Computed values

- YMnC₂ (yttrium manganese carbide) (Cmcm, #63): r2SCAN net magnetic moment μ 0.47 μB per atom
- CaGe (calcium germanide) (Pnma, #62): r2SCAN modulus of rigidity (G) 39 GPa, tensile modulus 93 GPa
- Ca₂Mo₃O₈ (calcium molybdenum oxide) (P6₃mc, #186), temperature: 300, grain: 20: r2SCAN lattice thermal conductivity along the c axis at room temperature (BTE, r2SCAN) 7.58 W/(m·K)
- AlVB₂O₆ (R-3, #148), temperature: 300, grain: 20: Boltzmann equation in the hybrid HSE06 (remark: without scattering by spins) average κ_L at room temperature (HSE06, BTE) 33.23 W/(m·K), smallest eigenvalue of κ_lat (HSE06, phonon BTE, T = 300 K) 30.91 W/(m·K), HSE06 Boltzmann-transport lattice thermal conductivity anisotropy (highest/lowest direction) at room temperature 1.11, average lattice thermal conductivity at room temperature for a grain size of 20 nm (HSE06) 11.3 W/(m·K)
- Sc₃TeS (P2₁/m, #11): r2SCAN heat of formation -1.31 eV/atom
- cubic boron monoarsenide (F-43m, #216): HISS band gap calculated with HISS 2.16 eV, computed E_g^dir − E_g (HISS) 2.38 eV; vs experiment: band gap 1.82 eV (cubic (zinc blende), single crystal, 300 K, UV-visible absorption)
- MnAl₃N₄ (manganese aluminum nitride) (P-43m, #215), (110) surface plane: r2SCAN surface formation energy 1.99 J m⁻²
- Th₄GeTeSe₂ (P4/mmm, #123): r²SCAN+rVV10 heat of formation -1.39 eV/atom
- V2Mo2O11 (P-1): r²SCAN+U heat of formation -2.06 eV/atom
- Nb₂B₂C (R-3m, #166): r2SCAN heat of formation -0.70 eV/atom
- DyYO2S (P3m1): r2SCAN (remark: 4f moments left out) net magnetic moment μ 0.00 μB per atom
- CdIn₂SnP₄ (cadmium indium tin phosphide) (I-42m, #121), temperature: 300: r²SCAN+rVV10 lattice contribution to the thermal conductivity at room temperature, maximized over direction (Boltzmann equation, r2SCAN functional) 26.72 W/(m·K), isotope-pure κ_ph at room temperature, averaged over directions (BTE, r2SCAN) 27.84 W/(m·K), 4-phonon to total scattering rate ratio for heat-carrying modes (phonon BTE, r2SCAN, 300 K) 19.5 %, MFP below which phonons contribute 50% of κ_lat at room temperature (r²SCAN, BTE) 477.8 nm, κ_lat along the a axis at room temperature from the phonon Boltzmann equation in r2SCAN 26.72 W/(m·K), r2SCAN lattice thermal conductivity κ_L in the b direction at room temperature from the phonon Boltzmann equation 26.72 W/(m·K)
- NbFeRuAl (P4/nmm), (100) surface, no spin: r2SCAN work function Φ 4.50 eV
- ordered Zr₀.₇₅Ti₀.₂₅O₂ (I-42m, #121): r2SCAN mass density 5.61 g/cm3, E_compound − E_competing phases 22 meV per atom, cohesive energy 7.32 eV/atom
- TaHf₃CaBa₂KO₁₂ (P1, #1): r2SCAN volume per atom 13.9 Å³ per atom
- NaScSi (P4/nmm): r2SCAN bulk modulus B_0 34 GPa
- MgCu₄As₂ (magnesium copper arsenide) (P4₂/mnm, #136): r2SCAN mass density 6.89 g/cm3, E_compound − E_competing phases 51 meV per atom, cohesive energy 3.43 eV/atom, electronic density of states at the Fermi level N(E_F) 0.16 per eV per atom
- BaSrLa2Sc2HfRu2As2O8 (I4mm): r2SCAN volume per atom 15.5 Å³ per atom
- ordered Mg₀.₅Zn₀.₅Te (I-42d, #122): r²SCAN+rVV10 net magnetic moment μ 0.00 μB per atom
- CuAlTe₂ (copper aluminium ditelluride) (P-4m2, #115): r2SCAN net magnetic moment μ 0.00 μB per atom
- intermetallic V₆RhGa (Pm-3, #200): r2SCAN modulus of rigidity (G) 95 GPa, tensile modulus 247 GPa
- Be₅Al₆O₁₄ (beryllium aluminum oxide) (P2₁, #4): r2SCAN volume per atom 8.1 Å³ per atom
- Hf4Zr6Ir9AuGe2Sb8 (Cm): r²SCAN+rVV10 volume per atom 20.6 Å³ per atom
- PdPtSe₂ (palladium platinum selenide) (Pmmm, #47): r2SCAN net magnetic moment μ 0.00 μB per atom